HfTiV2O8 in Pm, +1.6% biaxial strain in the (010) plane by PBE -> largest spin moment on one atom 1.030 μB
Pb2Si3C3Sn2 in R3m, at 16 GPa by LDA -> calculated band gap 0.00 eV
tetragonal Mg2VO4 in I41/amd by r²SCAN -> magnetic moment 0.14 μB/atom
ReO3-type ScF3 by PBE -> calculated smallest direct gap 6.666 eV
tetragonal Ba2CaWO6 in I4/m by MACE-MPA-0 (machine-learned potential) -> volume 15.5 Å³/atom [experimental value: volume = 14.76 Å³/atom (diffraction)]
monoclinic In2AlPAs2 in Cm, +1.6% uniaxial strain along [010] by B3LYP -> calculated smallest direct gap 1.951 eV
CuAu-ordered GaAlN2 in P-4m2 by HSE06@PBE -> calculated band gap 3.93 eV
cubic NaLaHfZrO6 in F-43m by PBE -> formation energy -3.14 eV/atom
monoclinic TaPtS4 in P2/m, at 2 GPa by PBE+D3(BJ) -> lattice constant a 5.316 Å, lattice constant b 3.475 Å, lattice constant c 5.932 Å, density 7.641 g/cm³, mean distance to the nearest neighbour 2.422 Å, shortest distance from Ta to its first shell of neighbours 2.427 Å
trigonal MgZn2Se3 in P3m1 by PBEsol -> elastic Debye temperature 255.4 K
orthorhombic SrFeOTe in Cmcm by PBE+U -> density of states within about 0.2 eV of the Fermi level 0.065 states/eV per atom, spin polarisation near the Fermi level -19.29 %, largest spin moment on one atom 3.547 μB
orthorhombic LuAlO3 in Imma, +4.5% shear strain between [100] and [010] by PBE0@PBE -> calculated smallest direct gap 7.240 eV
tetragonal CdAlGaS4 in I-4, -1% biaxial strain in the (110) plane by mBJ -> calculated band gap 3.69 eV
KLiBi2O6 in R32 by MACE-MPA-0 (machine-learned potential) -> formation energy -1.24 eV/atom
beta-K2Hg3Ge2S8 by PBE+D3(BJ) -> volume 25.8 Å³/atom [experimental value: volume = 25.76 Å³/atom (293 K, diffraction)]
tetragonal RbZn4As3 in P4/mmm, -0.75% biaxial strain in the (001) plane by PET-OMat-S (machine-learned potential) -> volume 23.3 Å³/atom [experimental value: unstrained RbZn4As3 (P4/mmm): volume = 22.52 Å³/atom (200 K, diffraction)]
AgAlHf2O6 in P4/mmm by PBE -> density 7.327 g/cm³, mean distance to the nearest neighbour 2.172 Å, lattice constant a 4.032 Å, lattice constant c 8.195 Å, mean distance from the Hf site to its 6 nearest neighbours 2.054 Å
orthorhombic ordered VW0.5Mo0.5S4 in Pmm2, +0.75% biaxial strain in the (010) plane by PBE+D3(BJ) -> energy relative to the unstrained cell 1.262 meV/atom, mean in-plane stress, positive in tension 1.816 GPa
ZrS2, sheet, +1% biaxial strain in its plane by PBEsol -> ionization potential 6.44 eV
trigonal MgGe2ZrO5 in P3m1, +1.5% biaxial strain in the (0001) plane, other dimensions held by HSE06@PBE -> calculated band gap 2.32 eV
orthorhombic RbPbIClBr in Pmmm by PET-MAD-S 1.6 (machine-learned potential) -> bulk modulus 20 GPa
triclinic ordered ZnSn0.25Ge0.25Si0.5N2 in P1, -1% biaxial strain in the (001) plane by PET-OMat-S (machine-learned potential) -> volume 11.5 Å³/atom
W3MoO12 in R-3 by PBEsol -> calculated band gap 0.23 eV
hexagonal MoRu in P-6m2, +2% uniaxial strain along [11-20], other dimensions held by r²SCAN -> density of states within about 0.2 eV of the Fermi level 0.874 states/eV per atom, mean Fermi velocity 5.038 10⁵ m/s